Simulation summary

We ran DFT (r2SCAN) on Mo2RuB2 [P4/mbm, #127] and found that its total magnetic moment per atom is 0.00 μB/atom. When Rb2SbCl2F3 [Cmc21] is calculated with hybrid DFT (HSE06), the theoretical minimum direct band gap is 5.48 eV. When Sr2ZrTeO6 [C2/m, #12] is calculated with r²SCAN, of the electrons alone, at long wavelengths, the refr. index is 2.310 and the n_max − n_min is 0.020. When LiCuO2 [C2/m, #12] is calculated with hybrid DFT (HSE06), the theoretical minimum direct band gap is 2.77 eV. We ran isotropic Eliashberg theory in PBEsol on La2Yb [Immm] and found that its superconducting critical temperature T_c from the isotropic Eliashberg equations is 4.7 K. We ran r²SCAN+rVV10 on V2OBr4 [C2/m, #12] and found that its DOS effective mass of electrons m_de is 16.04 m₀, its effective electron mass m_n* in the direction of lowest mass is 15.43 m₀, its effective electron mass m_n* in the direction of largest mass is 36.58 m₀, its energy separation to the next conduction band at the CBM is 0.10 eV, its DOS effective mass m_d* for holes is 5.75 m₀ and its hole effective mass in the lightest direction is 3.65 m₀. When Hf6NiSb2 [P-62m, #189] is calculated with DFT (r2SCAN), the calculated density is 12.36 g/cm^3, the signed distance to the hull of all other phases (positive above) is -67 meV/atom, the E_coh is 5.87 eV per atom and the density of states at the Fermi energy is 0.55 per eV per atom. When LiAgAl2 [Fm-3m, #225] is calculated with DFT (r2SCAN), the calculated density is 4.53 g/cm^3, the signed distance to the hull of all other phases (positive above) is 64 meV/atom, the E_coh is 3.01 eV per atom and the density of states at the Fermi energy is 0.21 per eV per atom. We ran DFT (r2SCAN) on BaPdBi2 [P4/nmm, #129] and found that its total magnetic moment per atom is 0.00 μB/atom. In the lab, CuScS2 (P3m1) shows a volume of 18.40 Å³/atom (diffraction). When CuScS2 [Pnma] is calculated with r²SCAN+rVV10, the atomic volume is 17.9 Å3/atom. We ran DFT (r2SCAN) on SrEuTi2O5 [P4/mmm, #123] and found that its enthalpy of formation is -3.21 eV per atom. When CePdGe [Pnma] is calculated with a learned potential, quasi-harmonic to first order, on a structure that the potential relaxed and DFT didn't, the MLIP-predicted CLTE at T = 300 K, averaged over the three axes is 13.9 ppm/°C, the mean Grüneisen constant at 300 K using a machine-learned force field is 2.02, the α_V K_T (300 K, ML potential) is 3.93 MPa/K, the a-axis CTE at 300 K (MLIP) is 25.6 ppm/°C, the MLIP-predicted axial thermal expansion coefficient α_b at 300 K is 9.1 ppm/°C and the linear thermal expansion coefficient α_c at 300 K calculated with a machine learning interatomic potential is 6.9 ppm/°C. We ran DFT (r2SCAN) on scheelite-type silver perrhenate (element: O) and found that its mean O 1s core-level shift due to screening is 1.08 eV. When CuScSeS [C2/m, #12] is calculated with DFT (r2SCAN), the ion-clamped dielectric constant is 9.56, the lowest zone-center optical phonon frequency is 83 cm⁻¹ and the ω_max(Γ) with LO–TO splitting is 342 cm⁻¹. We ran r²SCAN+rVV10 on Al2GeS4 [P-3m1] and found that its conduction-band effective mass is 0.48 m₀. We ran r²SCAN+rVV10 with independent particles and G0W0's gap, at long wavelengths on InZrCl4F [C2/m, #12] and found that its zero-frequency birefringence at the independent-particle level is 0.200 and its static refractive index in the independent-particle approximation is 1.89. When zirconium silicon telluride [P4/nmm, #129] is calculated with r²SCAN+rVV10, the enthalpy of formation is -0.92 eV per atom. We ran r²SCAN+U on CsMnCrI6 [C2] and found that its total magnetic moment per atom is 0.89 μB/atom. When scheelite-type HfSiO4 [I41/a] is calculated with DFT (r2SCAN), the total magnetic moment per atom is 0.00 μB/atom. When CsMnI3 (P63/mmc) is measured, the ordered moment is 3.7 μB (for Mn, at a low temperature, by neutron scattering). When CsMnI3 [P63/mmc] is calculated with r²SCAN+U, the largest atomic magnetic moment is 4.62 Bohr magnetons, the μ_0M is 0.00 T and the FM stabilisation energy against the most favourable competing order is -18 meV per magnetic atom. We ran r²SCAN, for the best-conducting or the mean polarisation on YAlC [Cmcm] (remark: above a zero of ε1 at 1.61 eV that is too damped to count) and found that its energy ħω_pl of the lowest plasma resonance (highest-conductivity or mean polarisation) is 15.53 eV. Experimentally, Be (P63/mmc) has a volume of 8.11 Å³/atom (diffraction). When beryllium [R-3m, #166] is calculated with r²SCAN+rVV10, the atomic volume is 7.9 Å3/atom. We ran r²SCAN+rVV10 on RbSnBrF2 [P2_1/m, #11] and found that its enthalpy of formation is -2.23 eV per atom. When zinc molybdate [P2/c, #13] is calculated with the Bethe-Salpeter equation (on r²SCAN's bands), the BSE binding energy of the lowest singlet exciton is 0.404 eV, the first bright exciton energy above S_1 is 0.000 meV, the first bright exciton's total oscillator strength is 0.52 per nm³ and the exciton singlet–triplet splitting is 108.8 meV.